[PET-OMat-S (machine-learned potential)] LaIr3Ni2 in P6/mmm, neutral Ir-on-Ni antisite, 36-atom cell, from the pure elements: E_f = 0.43 eV
[r2SCAN+SOC] trigonal SrY2S3(11-20) in No. 164, 5.9 Å slab: work function Φ = 2.27 eV
[r2SCAN+D3(BJ)] tetragonal HfRuPdGa in No. 119: D(E) averaged from about 0.4 eV below to about 0.4 eV above E_F = 0.283 states/eV per atom
[SevenNet-l3i5 (machine-learned potential)] tetragonal Mn2Co4Au2N in No. 139: polycrystalline shear modulus in the Voigt-Reuss-Hill approximation = 31.99 GPa, Young's modulus E in the Hill approximation = 89.07 GPa, C11 = 205.3 GPa, C12 = 87.78 GPa, C13 = 121.2 GPa, C33 = 170.3 GPa
[r²SCAN] CdCl2, sheet: electron affinity = 3.73 eV
[PBEsol] orthorhombic Ag3AsS4(100) in No. 31, 7.7 Å slab: ionisation energy = 5.79 eV
[PET-OMat-S (machine-learned potential)] hexagonal Mn3Ni(0001) in No. 194, 3.9 Å slab: γ_surf = 2.37 J m⁻²
[TM] HfSnSe2Te2 in C2/m: D(E) averaged from about 0.2 eV below to about 0.2 eV above E_F = 0.408 states/eV per atom
[vdW-DF2] TiCoNi4Al4 in Cm, (010) surface, 4.1 Å film: D(E) averaged from about 0.2 eV below to about 0.2 eV above E_F = 0.758 states/eV per atom
[v2-sregTM] IrPd2Sn4, (10-11) film, about 11 Å thick (on the ordered crystal's own axes): D(E) averaged from about 0.2 eV below to about 0.2 eV above E_F = 0.511 states/eV per atom
[LDA] cubic MnIrCoAl(110) in No. 216, 10.3 Å slab: work function Φ = 5.09 eV
[LDA] trigonal Ga6N2P3As in No. 156, neutral nitrogen-site vacancy (V_N) (site 1 of 2), 36-atom supercell (remark: doubtful): cell spin magnetic moment = 0.000 μ_B, maximum spin magnetic moment on a single atom = 0.000 μ_B
[HSE06] orthorhombic Mg3CdZn2O6 in No. 21, neutral antisite cadmium on the zinc sublattice (Cd_Zn), 24-atom supercell: theoretical widest gap in the density of states around E_F = 3.029 eV, theoretical HOMO-LUMO energy gap ΔE_HL = 3.029 eV
[PBEsol] tetragonal MnPd14Ga in No. 123, palladium-site zinc (Zn_Pd) (site 2 of 5), 1 in every 28 substituted (remark: doubtful): cell spin magnetic moment = 10.47 μ_B
[PBEsol] tetragonal ScHf3Pt12 in No. 123, neutral antisite hafnium on the platinum sublattice (Hf_Pt) (site 1 of 5), 32-atom supercell: D(E) averaged from about 0.4 eV below to about 0.4 eV above E_F = 0.282 states/eV per atom
[AK13] tetragonal Ca8N4Se in No. 119: theoretical widest gap in the density of states around E_F = 2.018 eV, theoretical HOMO-LUMO energy gap ΔE_HL = 2.018 eV
[HSE06] hexagonal Sr2NiCuP2(11-20) in No. 187, 9.9 Å slab: D(E) averaged from about 0.2 eV below to about 0.2 eV above E_F = 0.291 states/eV per atom
[r²SCAN] orthorhombic Sr5Pt2Sn in No. 69, platinum-site zinc (Zn_Pt), 1 in every 8 substituted: substitutional energy = 1.73 eV
[HSE06] Cu2ZnSiSe4 in I-42m, In substituting for Zn, 1 in 4 (remark: doubtful: it includes the strain energy of another functional's geometry): substitutional energy = 1.53 eV
[PBEsol] orthorhombic Al2Se3(110) in No. 44, 18.1 Å slab: ionisation energy = 6.26 eV
[r²SCAN] orthorhombic BiSeCl in No. 62: density ρ = 6.093 g/cm^3, ⟨d_NN⟩ = 2.810 Å, lattice parameter a = 7.388 Å, cell length b = 4.042 Å, unit cell dimension c = 11.81 Å, average distance from Cl to its 2 nearest neighbors = 2.930 Å
[PBEsol+DMFT] Y3Mn3S8 in R-3m, neutral Mn vacancy (4-fold site), 28-atom cell (remark: not the ground state): largest lasting magnetic moment of any d shell in the paramagnetic regime = 4.459 μ_B, maximum short-time (τ = 0) d-shell moment = 4.509 μ_B
[r²SCAN] hexagonal BaTlSb(10-10) in No. 186, 12.6 Å slab: ionisation energy = 3.28 eV
[HSE06] monoclinic Ti3Se4(110) in No. 12, 13.3 Å slab: theoretical band gap = 0.00 eV [experimental value: bulk Ti3Se4 (C2/m): band gap 0 eV (metallic, no gap)]
[PBEsol] hexagonal Mo2Ga2C in No. 194, gallium-site silicon (Si_Ga), 1 in every 16 substituted (remark: doubtful): substitutional energy = -0.08 eV
[BEEF-vdW] Ba2Mg5Ag5 in Pmmm: V/N = 25.9 Å^3/atom
[PET-OMAD-S (machine-learned potential)] hexagonal NbAu2 in No. 191, gold-site lithium (Li_Au), 1 in every 18 substituted: substitutional energy = -0.01 eV
[GW (G0W0 from PBE)] monoclinic Pb2SO5 in No. 12: theoretical band gap = 4.44 eV
[PBEsol] tetragonal Ca4InSb in No. 123: C33 = 60.77 GPa, C44 = 16.29 GPa, Poisson's ratio (Voigt–Reuss–Hill average) = 0.256, longitudinal wave velocity of the polycrystalline aggregate = 4.165 km s⁻¹, aggregate shear-wave velocity V_S = 2.385 km s⁻¹, Debye temperature from elastic constants = 241.9 K
[optB88-vdW] D03 Ta3W in Fm-3m, (110) surface, 6.9 Å film: D(E) averaged from about 0.2 eV below to about 0.2 eV above E_F = 1.097 states/eV per atom
[HSE06] pseudo-hollandite TlCr5S8, neutral sulfur-site vacancy (V_S) (site 3 of 4), supercell size: 28 atoms, reference: pure elements (remark: not the ground state; doubtful: it includes the strain energy of another functional's geometry): E_f = 2.36 eV
[vdW-DF3-opt1] trigonal Sn3Ge2Si3 in No. 156, neutral silicon-site vacancy (V_Si) (site 2 of 3), supercell size: 32 atoms, reference: pure elements (remark: doubtful: it includes the strain energy of another functional's geometry): E_f = 0.94 eV